Computed values

When a F-on-O substitution (site 1 of 3) in RuIr₃O₈ [Cmmm, orthorhombic] (12.5% F doping) is calculated with DFT-r2SCAN, the electronic DOS in a window of about ±0.4 eV centered on the Fermi energy is 0.451 states/eV per atom.
When the (0 1 0) facet of ordered Ga₀.₈Al₀.₂As₀.₈Sb₀.₂ [Cm, monoclinic] (8.2 Å thick) is calculated with DFT-r2SCAN (remark: doubtful: it includes the strain energy of another functional's geometry), the specific surface energy is 0.69 J/m^2.
When K₂HfF₆ [C2/c, monoclinic] is calculated with DFT-r2SCAN, the computed bandgap energy is 7.07 eV.
When the (10-10) surface of dhcp K [P63/mmc] (16.3 Å film) is calculated with DFT-PBE, the electronic DOS in a window of about ±0.2 eV centered on the Fermi energy is 0.814 states/eV per atom.
When the (112̄0) facet of NaBiS₂ [R3̄m, rhombohedral] (6.0 Å thick) is calculated with HSE06@PBE, the computed bandgap energy is 1.03 eV. Experimentally, NaBiS2 (alloy, Fm-3m) has a band gap of 1.4 eV (nanostructure, optical absorption).
When the (001) surface of rock-salt CsBr [Fm-3m] (7.2 Å film) is calculated with revPBE+D3(BJ) (remark: doubtful: it includes the strain energy of another functional's geometry), the specific surface energy is 0.16 J/m^2.
We ran MACE-MPA-0 (machine-learned potential) on NaGaSSe [P3m1] and found that its volume is 20.5 A^3/atom.
We ran DFT-PBEsol on LaLuO₃ [Imma, orthorhombic] and found that its max. Γ phonon freq. (computed cell) is 656.5 1/cm and its hole effective mass mh* harmonically averaged over directions is 0.952 m_e.
We ran SevenNet-l3i5 (machine-learned potential) on Ba₂MnSnO₆ [P3̄m1, trigonal] and found that its volume is 16.1 A^3/atom.
When a two-dimensional structure of GeSb₂Te₄ [R3m, rhombohedral] (layer count 2) is calculated with DFT-r2SCAN (remark: doubtful), the electron affinity is 4.14 eV.
We ran HSE06@PBE on a two-dimensional structure of ordered W₀.₅Mo₀.₅S₂ [C2/m, monoclinic] (1 ML) and found that its electron affinity is 3.61 eV.
When the (112̄0) facet of GaAlO₃ [R3̄, rhombohedral] (9.9 Å thick) is calculated with PBE0@PBE, the computed bandgap energy is 4.68 eV. As measured, GaAlO3 (alloy, R-3c) has a band gap of 6.45 eV (film, XPS energy-loss onset).